As2TeS2 [P21/c]; r²SCAN+rVV10; ε(0) 11.9
CsK5O2I2 [P4/mmm, No. 123]; r²SCAN+rVV10; total magnetic moment per atom 0.00 Bohr magnetons per atom
Sb2Se2S [R-3m, No. 166]; r²SCAN+rVV10; mass density 5.50 g/cm3; energy above the convex hull of competing phases 24 meV atom⁻¹; cohesive energy E_c 3.09 eV atom⁻¹
zircon-type scandium orthoarsenate; HSE06, on the structure from r²SCAN, of the electrons alone, at long wavelengths; HSE06 refractive index 1.891; HSE06 birefringence 0.135
LiHf2TiN4 [I-4m2]; r²SCAN; compression modulus 239 GPa
CaPtAl6 [P4/mmm, No. 123], wavelength: 633, thickness: 10; PBE; plasma energy (minimum over polarisation directions) 4.57 eV; reflectance at 633 nm 60 %; quasi-static Q_LSPR (−ε_1/ε_2) at 633 nm 0.00; CIELAB lightness 82; redness (a*) 1; b* 0.00
Sr3O2I2 [C2/m, No. 12]; r²SCAN+rVV10; formation energy -2.55 eV atom⁻¹
NbFeSb [F-43m]; PBE; V/N 17.6 Å³ per atom
trihafnium tetranitride [C2/m, No. 12]; r²SCAN; V/N 13.1 Å³ per atom; vs experimental value: Hf3N4 (I-43d): volume = 10.75 Å³/atom (diffraction)
Sn2P2S6 [R-3]; HSE06; computed bandgap 2.07 eV
MoO3·H2O [P21]; r²SCAN; E_nonpolar − E_polar 19.1 meV atom⁻¹; polarization switching barrier 19.1 meV atom⁻¹
Ca2ZnP2 [Pmmn, No. 59]; r²SCAN; formation energy -1.13 eV atom⁻¹
ThRuAu [P4/nmm, No. 129]; PBE; mass density 14.08 g/cm3; energy above the convex hull of competing phases 95 meV atom⁻¹; cohesive energy E_c 5.81 eV atom⁻¹; density of states at the Fermi energy 0.67 per eV per atom
bismuth oxysulphide [Cmce, No. 64]; r²SCAN+rVV10; total magnetic moment per atom 0.00 Bohr magnetons per atom
Hg2Sb2HBr [R3m]; r²SCAN+rVV10; total magnetic moment per atom 0.00 Bohr magnetons per atom
Sr2CoO3 [C2/m]; r²SCAN; electron DOS mass 4.99 m0; minimum directional electron effective mass 1.31 m0; m*_e along the heaviest axis 21.1 m0; vertical energy gap from the conduction band edge to the next band up 0.74 eV; DOS effective mass m_d* for holes 5.51 m0; minimum eigenvalue of the hole effective-mass tensor 4.33 m0
Sr2O(CO3) [Amm2, No. 38]; r²SCAN; electronic dielectric constant 2.96; lowest Γ-point optical vibrational wavenumber 51 cm^-1; highest zone-centre phonon wavenumber with the longitudinal-optical (LO) correction 1540 cm^-1; average frequency of the IR-active modes 55 cm^-1
K2Pd3S4 [Fddd, No. 70]; HSE06; computed min. direct gap 2.31 eV
SrCu4Ag [Cmmm, No. 65]; r²SCAN; mass density 7.41 g/cm3; energy above the convex hull of competing phases 33 meV atom⁻¹; cohesive energy E_c 3.44 eV atom⁻¹; density of states at the Fermi energy 0.41 per eV per atom
RbMoB3O8 [P1, No. 1]; r²SCAN; V/N 15.3 Å³ per atom
Li2CdSiTe4 [I-42m, No. 121]; HSE06; computed bandgap 2.12 eV
Sr2PtGa [R3m]; isotropic Eliashberg theory in PBEsol; superconducting critical temperature T_c from the isotropic Eliashberg equations 0.1 K
ScSiCl [P4/nmm, No. 129]; r²SCAN; formation energy -1.38 eV atom⁻¹
YbZnSn [P63mc]; r²SCAN; V/N 22.8 Å³ per atom; vs experimental value: volume = 23.32 Å³/atom (diffraction)
fluorite-type CuAl2 [Fm-3m]; r²SCAN; plasma energy (minimum over polarisation directions) 8.18 eV; solar absorptance α_s (flat surface) 29 %; quasi-static Q_LSPR (−ε_1/ε_2) at 800 nm 4.99; reflectance at 800 nm 91 %; visible light transmittance of a film 10 nm thick 45 %; polarization-dependent reflectance difference (800 nm) 0 points
C2ON2 [Cmcm]; r²SCAN+rVV10; total magnetic moment per atom 0.00 Bohr magnetons per atom
CsBiO2 [C2/c, No. 15]; r²SCAN+rVV10; computed min. direct gap 2.65 eV
lutetium orthoniobate [I41/amd, No. 141]; HSE06; total magnetic moment per atom 0.00 Bohr magnetons per atom
K2UZrO6 [Fm-3m, No. 225]; HSE06; computed min. direct gap 3.87 eV
BaAgAuSe2 [I-4m2, No. 119]; r²SCAN+rVV10; total magnetic moment per atom 0.00 Bohr magnetons per atom
K2LiAlH3F3 [R3m]; r²SCAN; total magnetic moment per atom 0.00 Bohr magnetons per atom
NaScTi2O6 [R3]; HSE06; ε(0) 30.2